We ran DFT (r2SCAN) on filled skutterudite CeP12Ru4 and found that its calculated minimum direct band gap is 0.51 eV. Measurements on CeP12Ru4 (Im-3) find a band gap of 0.09 eV (filled skutterudite, resistivity). When Li$_{2}$YS$_{3}$ (lithium yttrium sulfide) (#2) is calculated with DFT (r2SCAN), the calculated minimum direct band gap is 2.48 eV. When Zn$_{3}$MnS$_{4}$ (zinc manganese sulfide) (#115) is calculated with hybrid DFT (HSE06), the calculated minimum direct band gap is 3.48 eV. When AgZn$_{2}$AlS$_{4}$ (silver zinc aluminum sulfide) (#121) is calculated with hybrid DFT (HSE06), the calculated minimum direct band gap is 3.09 eV. We ran r2SCANh on wurtzite-derived Zn$_{3}$WN$_{4}$ and found that its calculated minimum direct band gap is 3.96 eV, its calculated E$_{gap}$ with SO coupling is 3.75 eV, its ρ$_{calc}$ is 7.45 g/cm3 and its energy relative to the most stable decomposition products is -186 meV atom⁻¹. In experiments on Zn3WN4 (Pmn21), the band gap is 4.0 eV (powder, diffuse reflectance). We ran hybrid DFT (HSE06) on GdCuO$_{2}$ (gadolinium copper oxide) (#166) and found that its calculated minimum direct band gap is 3.99 eV. We ran hybrid DFT (HSE06) on CdCr2SeS3 (Imm2) and found that its calculated minimum direct band gap is 1.90 eV. When melilite-type Sr$_{2}$CoGe$_{2}$O$_{7}$ is calculated with hybrid DFT (HSE06), the calculated minimum direct band gap is 3.46 eV. We ran hybrid DFT (HSE06) on HfZr$_{2}$N$_{4}$ (hafnium zirconium nitride) (#63) and found that its calculated minimum direct band gap is 0.97 eV. We ran hybrid DFT (HSE06) on Ba1 O12 Sc2 Se4 (#2) and found that its calculated minimum direct band gap is 5.61 eV. We ran hybrid DFT (HSE06) on Ba5 O11 Ru2 (#15) and found that its calculated minimum direct band gap is 2.71 eV. When rhombohedral BiAlO$_{3}$ (#161) is calculated with hybrid DFT (HSE06), the calculated minimum direct band gap is 4.08 eV. We ran hybrid DFT (HSE06) on ordered CdSnAs$_{1.5}$P$_{0.5}$ (#5) and found that its calculated minimum direct band gap is 0.45 eV, its calculated E$_{gap}$ with SO coupling is 0.38 eV, its ρ$_{calc}$ is 5.40 g/cm3 and its energy relative to the most stable decomposition products is 2 meV atom⁻¹. We ran hybrid DFT (HSE06) on Lu1 O9 P3 (#9) and found that its calculated minimum direct band gap is 7.72 eV. When NaCN$_{2}$H (#57) is calculated with hybrid DFT (HSE06), the calculated minimum direct band gap is 5.65 eV. When 2H-BaNiO3 (#194) is calculated with r2SCAN+U, the calculated minimum direct band gap is 2.00 eV. When B5 H9 (#107) is calculated with hybrid DFT (HSE06), the calculated minimum direct band gap is 7.13 eV. When K$_{2}$NaAlO$_{3}$ (potassium sodium aluminum oxide) (#12) is calculated with hybrid DFT (HSE06), the calculated minimum direct band gap is 4.57 eV. When Na$_{6}$Ti$_{2}$O$_{7}$ (sodium titanium oxide) (#13) is calculated with hybrid DFT (HSE06), the calculated minimum direct band gap is 5.11 eV. We ran r2SCAN0 on Ba1 O8 P2 Sr2 (#166) and found that its calculated minimum direct band gap is 8.79 eV, its ρ$_{calc}$ is 4.87 g/cm3 and its energy relative to the most stable decomposition products is 13 meV atom⁻¹. We ran hybrid DFT (HSE06) on K$_{2}$PtAs$_{2}$ (potassium platinum arsenide) (#63) and found that its calculated minimum direct band gap is 0.97 eV and its calculated E$_{gap}$ with SO coupling is 0.96 eV. We ran hybrid DFT (HSE06) on β-Zn$_{2}$V$_{2}$O$_{7}$ and found that its calculated minimum direct band gap is 3.80 eV. We ran hybrid DFT (HSE06) on BaW$_{2}$O$_{6}$ (barium tungsten oxide) (#12) and found that its calculated minimum direct band gap is 2.57 eV. When LiCaI$_{3}$ (lithium calcium iodide) (#148) is calculated with hybrid DFT (HSE06), the calculated minimum direct band gap is 5.13 eV.